Simulation summary

Ba2BN2Br [R-3m], (0001) surface by r²SCAN+rVV10 → surface energy σ 0.55 J m-2
Zn2V3O8 [P63mc] by r²SCAN+U (remark: the magnetic order is undecided) → net magnetization 0.23 μ_B/atom
Sr8Cr7O28(SeO4) [P1] by r²SCAN → E_f -2.46 eV atom⁻¹
LiGd [P4/nmm] by r²SCAN → modulus of rigidity 15 GPa, Young modulus 39 GPa
SrAg6Si2 [P4/mmm] by r²SCAN+rVV10 → E_f -0.15 eV atom⁻¹
Ni4B3 [Pnma], B self-interstitial (B_i) by r²SCAN (remark: with the framework broken) → binding energy of a single interstitial B atom -1.77 eV
BaSb2Se4 [P21/c] by r²SCAN → E_f -0.94 eV atom⁻¹
CuAl2-type iron hemiboride, (110) surface by RPBE → surface energy σ 2.69 J m-2
BaTeS3 [Pnma] by HSE06 → computed minimum vertical gap between the valence and conduction bands 2.91 eV
TaNb2Au [Cmmm], (112) surface by r²SCAN → surface energy σ 2.14 J m-2
GaTeBr [Pnnm] by r²SCAN+rVV10 → modulus of rigidity 14 GPa, Young modulus 34 GPa
Hf2Ta2C3Cl [R3m], spin-restricted by r²SCAN → E_f -0.86 eV atom⁻¹
BaCdPF [P4/nmm] by r²SCAN+rVV10 → modulus of rigidity 31 GPa, Young modulus 79 GPa
VCrB4 [P6/mmm] by r²SCAN → cell volume per atom 7.9 Å³/atom
SiAs4Se8 [F-43m], (110) surface by r²SCAN+rVV10 (remark: perhaps lowered by a distortion) → surface energy σ 0.27 J m-2
BeHgSi2P4 [I-4] by HSE06 → net magnetization 0.00 μ_B/atom
defect chalcopyrite zinc aluminum selenide by r²SCANh → cell volume per atom 24.1 Å³/atom [measured: volume 23.58 Å³/atom (diffraction)]
ZnBe2S3 [Fdd2] by G0W0@r²SCAN (with r²SCAN's spin-orbit coupling added) → computed G0W0+SOC direct band gap 4.72 eV, computed difference between the direct and fundamental band gaps (G0W0+SOC) 0.00 eV
Ta3S2 [Aem2] by r²SCAN-L → cell volume per atom 18.5 Å³/atom [measured: volume 18.05 Å³/atom (diffraction)]
B2 ScZn [Pm-3m] by r²SCAN+rVV10 → elongation of the equilibrium crystal shape 1, flatness of the equilibrium crystal habit 1, area fraction of the dominant facet family in the Wulff shape 53 %, area-averaged γ of the equilibrium crystal shape (ECS) 1.693 J m-2, E_f of a 5 nm nanoparticle -0.168 eV atom⁻¹, Wulff crystal sphericity 0.97
CaRh2Sn4 [Pnma] by r²SCAN → ρ_calc 8.10 g/cm^3, energy above the convex hull of competing phases 6 meV atom⁻¹, cohesive energy per atom 4.30 eV atom⁻¹, DOS at E_F 0.29 per eV per atom
Zr5TiN6 [C2/m], dilute Sc solute by r²SCAN → enthalpy of solution of Sc -3.89 eV, dissolution energy of scandium at saturation -0.40 eV, relaxation volume of the Sc solute 3.1 Å3
Cu2BeSnTe4 [I-42m] by r²SCAN+rVV10 → K_0 56 GPa
oxygen difluoride (OF2) [Pnma] by HSE06+D3 → net magnetization 0.00 μ_B/atom